DFT results

YbNiSb (space group F-43m), -1.2% biaxial strain in the (001) plane by GGA-PBEsol => electronic density of states near the Fermi level (within about 0.2 eV) 0.993 states/eV per atom, average Fermi velocity 3.096 10⁵ m/s, E_strained − E_unstrained 3.695 meV atom⁻¹, average in-plane normal stress (+ tensile, − compressive) -2.437 GPa
CdSnTe2 (space group P4mm) by MACE-MPA-0 (machine-learned potential) (remark: doubtful: it includes the strain energy of another functional's geometry) => E_f -0.07 eV atom⁻¹
Y4Pd4AlBi (space group P4/m), +3% uniaxial strain along [100] by GGA-PBE => calculated E_gap 0.00 eV
NaFeO2 (sodium ferrite) (space group C2/m), +2% biaxial strain in the (001) plane, other dimensions held by PBEsol+U => maximum spin magnetic moment on a single atom 4.139 μ_B [observed: unstrained NaFeO2 (β, Pna21): ordered moment 4.2 μB (for Fe, 290 K)]
ordered Mg0.25Zn0.75O (space group P3m1), +1.6% biaxial strain in the (0001) plane, other dimensions held by GLLB-SC => hole effective mass (harmonic mean over directions) 0.956 m_e
ordered In0.25Ga0.75P (space group R3m), -1.5% biaxial strain in the (0001) plane by GGA-PBEsol (remark: doubtful) => electron effective mass m* 0.37 m_e
Al3In2GaSe6Te3, atomically thin sheet by HSE => calculated E_gap 1.26 eV
ordered Hf0.5Zr0.5O2 (space group Cmmm), +3% biaxial strain in the (001) plane, other dimensions held by PBE0@PBE => calculated Eg (direct) 6.185 eV
CuGaSe2 (copper gallium diselenide) (space group P63/mmc), -1.5% biaxial strain in the (0001) plane by MACE-MPA-0 (machine-learned potential) => mean atomic volume 22.8 Å^3/atom [observed: unstrained CuGaSe2 (I-42d): volume 21.76 Å³/atom (293 K, diffraction)]
CoNb2O6 (cobalt niobate) (space group P42/mnm) by GGA-PBEsol => mean atomic volume 11.2 Å^3/atom [observed: CoNb2O6 (Pbcn): volume 11.32 Å³/atom (diffraction)]
ferroelectric lithium niobate (space group R3c) by GGA-PBE (remark: doubtful) => electron effective mass m* 1.45 m_e
Sr2HfSnO6 (space group P4/mmm), at 10 GPa by GLLB-SC => electron effective mass m* 0.39 m_e
ordered Hf0.75Ti0.25Te2 (space group P2/m), -1.5% biaxial strain in the (001) plane by PBE+D3(BJ) => lattice constant a 6.560 Å, b lattice parameter 3.778 Å, unit-cell edge length c 13.05 Å, mass density 8.235 g/cm³, ⟨dNN⟩ 2.818 Å, shortest center-to-vertex distance in the Ti coordination polyhedron 2.772 Å
Zr2GeSiO8 (space group C2/m) by mBJ => electron effective mass m* 0.59 m_e
Nb2O5 (niobium pentoxide) (space group Pbam), -0.5% uniaxial strain along [010] by GGA-PBEsol (remark: doubtful: two programs disagree under PBEsol) => hole effective mass (harmonic mean over directions) 4.892 m_e
zinc-blende InAs (space group F-43m), +2.4% biaxial strain in the (111) plane by PBEsol+D3(BJ) => mean atomic volume 28.8 Å^3/atom [observed: unstrained InAs (F-43m): volume 27.79 Å³/atom (diffraction)]
Al2Ga3P5 (space group R3m) by GGA-PBEsol => E_f -0.47 eV atom⁻¹
Co6PtNi (space group P-6m2) by LDA => calculated E_gap 0.00 eV
CrVHfN3 (space group I4mm) by WC (remark: doubtful) => electronic density of states near the Fermi level (within about 0.2 eV) 0.497 states/eV per atom, spin polarization ratio near the Fermi energy -31.81 %, maximum spin magnetic moment on a single atom 2.107 μ_B
FeI2, sheet, +2% uniaxial strain along a shortest lattice vector, other dimensions held by GGA-PBEsol => ⟨dNN⟩ 2.763 Å, thickness t measured between outermost atomic centres 3.179 Å, shortest center-to-vertex distance in the Fe coordination polyhedron 2.763 Å, maximum distance from Fe to its first-shell neighbors 2.783 Å
PbSe (lead selenide), atomically thin sheet, -1% uniaxial strain in its plane, at right angles to a shortest lattice vector by r²SCAN => electron effective mass m* 0.14 m_e
ferroelectric lithium tantalate, -1.5% uniaxial strain along [11-20] by GGA-PBE => wavenumber of the lowest-lying optical phonon at the Brillouin zone centre (negative if imaginary) 136.4 cm-1
SnS2 (tin disulfide) (space group I-42d) by LDA => G_Hill 13.53 GPa, Hill Young's modulus EH 34.05 GPa, E − E(Fd-3m) 110.6 meV atom⁻¹, νH 0.259, longitudinal wave speed cL in a polycrystal 3.206 km s⁻¹
Na3CaLuSe4 (space group P-43m) by SevenNet-l3i5 (machine-learned potential) => wavenumber of the lowest-lying optical phonon at the Brillouin zone centre (negative if imaginary) 34.48 cm-1